With HSE06 hybrid DFT, we obtain for RbAcS2 [P6_3/mmc] (remark: without LO-TO splitting) a top optical phonon of 253 cm-1.

With r2SCAN meta-GGA, we obtain for K2PbI4 [C2/m] (lattice parameters set to Rb2PbI4 values) (remark: without LO-TO splitting) a top optical phonon of 102 cm-1.

With MACE-MPA-0 (machine-learned potential), we obtain for BaIrNiAg [R3m] (remark: without LO-TO splitting) a top optical phonon of 206 cm-1.

With DFT (PBEsol), we obtain for YNb2B6 [P6/mmm] (remark: without LO-TO splitting) a top optical phonon of 847 cm-1.

With MACE-MPA-0 (machine-learned potential), we obtain for SnZn4Te5 [Imm2] (remark: without LO-TO splitting) a top optical phonon of 177 cm-1.

With DFT (PBEsol), we obtain for RbMgTlF4 [I4mm] (lattice parameters set to KMgTlF4 values) (remark: without LO-TO splitting) a top optical phonon of 456 cm-1.

With DFT (PBEsol), we obtain for SrRhP [P-6m2] (remark: without LO-TO splitting) a top optical phonon of 320 cm-1.

With DFT (PBEsol), we obtain for Ti3C2N [P-3m1] (lattice parameters set to Zr3C2N values) (remark: without LO-TO splitting) a top optical phonon of 508 cm-1.

With PET-MAD-S 1.6 (machine-learned potential), we obtain for PbHgTeSe [Cm] (remark: without LO-TO splitting) a top optical phonon of 167 cm-1.

With HSE06 hybrid DFT, we obtain for LuSbSe [I4/mmm] (lattice parameters set to ScSbSe values) (remark: without LO-TO splitting) a top optical phonon of 189 cm-1.

Calculations on Cu2HgBrCl2I [P1] (biaxial ε∥ = +0.8%, (001) plane) with r2SCAN meta-GGA (remark: without LO-TO splitting) yield a top optical phonon of 241 cm-1.

With DFT (PBEsol), we obtain for GeSi2C3 [P3m1] (remark: without LO-TO splitting) a top optical phonon of 903 cm-1.

With DFT-LDA, we obtain for InAl3P3Sb [Pmm2] (remark: without LO-TO splitting) a top optical phonon of 428 cm-1.

Calculations on CdZn6S7 [R3m] (under +5.4% shear between [11-20] and [0001]) with r2SCAN meta-GGA (remark: without LO-TO splitting) yield a top optical phonon of 347 cm-1.

Calculations on V2Co3 [I4/mmm] (P = 16 GPa) with r2SCAN meta-GGA (remark: without LO-TO splitting) yield a top optical phonon of 333 cm-1.

Calculations on chalcopyrite CdSnP2 [I-42d] (+1.5% shear strain between [110] and [001]) with MACE-MPA-0 (machine-learned potential) (remark: without LO-TO splitting) yield a top optical phonon of 314 cm-1.

Experimentally, GeO2 (rutile-type, P42/mnm) has a highest zone-centre phonon of 873 cm⁻¹ (300 K, micro-Raman spectroscopy). Calculations on alpha-cristobalite GeO2 with r2SCAN meta-GGA (remark: without LO-TO splitting) yield a top optical phonon of 948 cm-1.

With MACE-MPA-0 (machine-learned potential), we obtain for Nb5Ag [Cmmm] (under uniaxial strain of +1.5% in the [100] direction) (remark: without LO-TO splitting) a top optical phonon of 193 cm-1.

Calculations on CaAg2In [Fm-3m] (P = 4.5 GPa) with DFT (PBEsol) (remark: without LO-TO splitting) yield a top optical phonon of 223 cm-1.

Calculations on BaLaCu4 [P6/mmm] (lattice parameters set to BaLaZn4 values) with PET-OMat-S (machine-learned potential) (remark: without LO-TO splitting) yield a top optical phonon of 113 cm-1.

Calculations on SnWS4 [P-6m2] with rVV10 (remark: without LO-TO splitting) yield a top optical phonon of 389 cm-1.

Calculations on La2Rh2AlSi [P4mm] (lattice parameters set to La2Co2AlSi values) with HSE06 hybrid DFT (remark: without LO-TO splitting) yield a top optical phonon of 369 cm-1.

With DFT (PBEsol), we obtain for Gd3GaO [Pm-3m] (remark: not the ground state; without LO-TO splitting) a top optical phonon of 421 cm-1.

With r2SCAN meta-GGA, we obtain for Pb3TeO4I2 [Amm2] (remark: without LO-TO splitting) a top optical phonon of 582 cm-1.

Calculations on In3YSb2Se6 [Cm] with DFT-LDA (remark: without LO-TO splitting) yield a top optical phonon of 188 cm-1.

Calculations on AgCuZnGeTe4 [I-4] (under biaxial strain of +1.5% in the (001) plane, other dimensions fixed) with MACE-MPA-0 (machine-learned potential) (remark: without LO-TO splitting) yield a top optical phonon of 184 cm-1.

With r2SCAN meta-GGA, we obtain for LiScPb2O6 [R3] (under uniaxial strain of +0.8% in the [11-20] direction) (remark: without LO-TO splitting) a top optical phonon of 587 cm-1.

With DFT (PBEsol), we obtain for Y2CuAgSn [Amm2] (at 6 GPa) (remark: without LO-TO splitting) a top optical phonon of 213 cm-1.

With DFT (PBEsol), we obtain for CdGa4Sb4Te [R3m] (remark: without LO-TO splitting) a top optical phonon of 216 cm-1.

With DFT-LDA, we obtain for ZrTi3S8 [R-3m] (at 3 GPa) (remark: without LO-TO splitting) a top optical phonon of 391 cm-1.

With PET-OMAD-S+D3(BJ) (machine-learned potential), we obtain for InSbSSe2 [P3m1] (under +3% shear between [11-20] and [1-100]) (remark: without LO-TO splitting) a top optical phonon of 237 cm-1.

With DFT (PBEsol), we obtain for Cr3N [P-6m2] (lattice parameters set to Co3N values) (remark: without LO-TO splitting) a top optical phonon of 660 cm-1.